Simulation summary

1. rhombohedral ordered InTe0.5Se0.5 in R3m, rhombohedral: PBE+D3(BJ) (remark: doubtful: the gap is so narrow that the bands may be crossed or inverted) calculated min. direct gap 0.113 eV
2. trigonal HfSSe in P3m1, trigonal, sheet, 2 layers: HSE06@PBE calculated min. direct gap 2.524 eV
3. tetragonal Li4NF in I4_1/a, tetragonal: PBEsol calculated min. direct gap 2.380 eV
4. BiSbSe2Te in R-3m, sheet, 1 layer: HSE06@PBE calculated min. direct gap 1.806 eV [experimental value: bulk BiSbSe2Te (tetradymite solid solution, R-3m): band gap = 0.3 eV (77 K, scanning tunneling spectroscopy)]
5. C in Fd-3m, (111) surface, 10.3 Å film, hydrogen-capped: PBE0@PBE calculated min. direct gap 4.062 eV [experimental value: bulk C (diamond, Fd-3m): smallest direct gap = 7.4 eV (single crystal, 300 K, type IIa, optical)]
6. (001) monoclinic ordered Ge0.5Sn0.5O2 surface in P2_1/c, monoclinic, 7.7 Å film: PBE calculated min. direct gap 1.232 eV
7. monoclinic ordered MoS0.5Se1.5 in C2/m, monoclinic: PBE0@PBE calculated min. direct gap 2.364 eV
8. (100) tetragonal CaLaAlO4 surface in I4mm, tetragonal, 3.7 Å film: HSE06@PBE calculated min. direct gap 4.633 eV